Simulation summary

[rVV10] HfPtS4 in P-3m1, +2% biaxial strain in (0001), no Poisson relaxation: minimum optical phonon frequency ω_min at the Γ point (imaginary modes negative) = 25.04 cm-1
[DFT-LDA] ordered In0.75Al0.25Sb in I-42m: atomic volume = 31.9 Å³/atom
[DFT-LDA] YSc2GaN4 in Cmmm: theoretical minimum vertical band gap = 0.392 eV
[DFT-LDA] SiAsS in P-1 (remark: doubtful: it relaxed to a cell whose proportions differ from the given one's by over 8%): theoretical minimum vertical band gap = 1.663 eV
[DFT (PBEsol)] MoSiC2 in P3m1: minimum optical phonon frequency ω_min at the Γ point (imaginary modes negative) = 86.55 cm-1
[SevenNet-0+D3(BJ) (machine-learned potential)] α-elemental nitrogen in Pa-3 (remark: without LO-TO splitting): highest optical phonon frequency at Γ = 2424 cm-1 [expt.: highest zone-centre phonon 2328 cm⁻¹ (Raman)]
[DFT (PBEsol)] Ga3AlPSb3 in Cm, -2% biaxial strain in the (010) plane (remark: doubtful: the gap is so narrow that the bands may be crossed or inverted): theoretical minimum vertical band gap = 0.150 eV
[HSE06 hybrid DFT] Ru3WO8 in Immm (remark: doubtful): theoretical minimum vertical band gap = 0.883 eV